DFT results

* monoclinic MgCd2SeTe2 [Cm, no. 8], +1.5% uniaxial strain along [010]: DFT-PBE volume per atom 33.8 Å3/atom
* hexagonal Eu3PBi [P-6m2, no. 187]: DFT-PBE volume per atom 39.6 Å3/atom
* C15 TaV2, +2% uniaxial strain along [001]: DFT (LDA) volume per atom 14.3 Å3/atom [measured: unstrained TaV2 (Fd-3m): volume = 15.29 Å³/atom (diffraction)]
* TiCuAl2 [P4/mmm]: MACE-MPA-0 (machine-learned potential) volume per atom 14.6 Å3/atom
* cubic CoPt [Pm-3m, no. 221]: SCAN volume per atom 13.5 Å3/atom [measured: CoPt (P4/mmm): volume = 13.34 Å³/atom (diffraction)]
* tetragonal RuNi6Al [P4/mmm, no. 123]: DFT-PBE volume per atom 11.6 Å3/atom
* tetragonal Pd4Se [P-421c, no. 114], +1.5% uniaxial strain along [001]: SevenNet-0 (machine-learned potential) volume per atom 16.3 Å3/atom
* AgCu5Cl6 [P3m1], -0.75% uniaxial strain along [11-20]: DFT (LDA) volume per atom 18.5 Å3/atom
* W4S3Se5 [P3m1], +2% biaxial strain in the (0001) plane: GFN1-xTB (tight binding) volume per atom 18.7 Å3/atom
* B2 CoAl [Pm-3m], +0.75% uniaxial strain along [001]: MEAM (force field) volume per atom 11.7 Å3/atom
* cubic PbGe [F-43m, no. 216]: DFT-PBEsol volume per atom 31.5 Å3/atom
* trigonal arsenic monoselenide (AsSe) [P-3m1, no. 164]: PBE+D3(BJ) volume per atom 22.0 Å3/atom [measured: AsSe (P21/c): volume = 26.63 Å³/atom (diffraction)]
* tetragonal Zr4MnP [P4/mcc, no. 124]: DFT-PBE volume per atom 19.0 Å3/atom
* wurtzite cadmium(II) selenide, -1.6% biaxial strain in the (0001) plane: bond-order (force field) volume per atom 27.1 Å3/atom [measured: unstrained CdSe (P63mc): volume = 28.05 Å³/atom (diffraction)]
* LaSc2N3 [P-3m1]: DFT-PBE volume per atom 13.7 Å3/atom
* Mo2S3Se [P3m1], +1% uniaxial strain along [1-100]: PBE+D3(BJ) volume per atom 18.0 Å3/atom
* orthorhombic Pr3Fe3Ga4Al4 [Immm, no. 71]: DFT-PBE volume per atom 18.8 Å3/atom
* orthorhombic copper(II) metasilicate (CuSiO3) [Pmn21, no. 31]: SevenNet-l3i5 (machine-learned potential) volume per atom 13.7 Å3/atom [measured: CuSiO3 (R-3): volume = 15.50 Å³/atom (diffraction)]
* LaBiTi2O6 [P4/mmm]: PET-OMat-S (machine-learned potential) volume per atom 12.6 Å3/atom
* cubic elemental manganese (Mn) [Fm-3m, no. 225]: PET-OMat-S (machine-learned potential) volume per atom 11.2 Å3/atom [measured: Mn (I-43m): volume = 12.20 Å³/atom (diffraction)]
* ST12 germanium, +2.4% uniaxial strain along [110]: CHGNet 0.3.0 (machine-learned potential) (remark: doubtful: it relaxed to a cell whose proportions differ from the given one's by over 8%) volume per atom 21.0 Å3/atom [measured: unstrained Ge (P43212): volume = 20.45 Å³/atom (diffraction)]
* trigonal MgCd5S6 [P3m1, no. 156]: DFT-PBEsol volume per atom 24.4 Å3/atom
* tetragonal MnFe6Co [P4/mmm, no. 123]: DFT-PBE volume per atom 11.4 Å3/atom
* cubic Ti4CN3 [Pm-3m, no. 221], -1% uniaxial strain along [110]: GFN1-xTB (tight binding) volume per atom 9.3 Å3/atom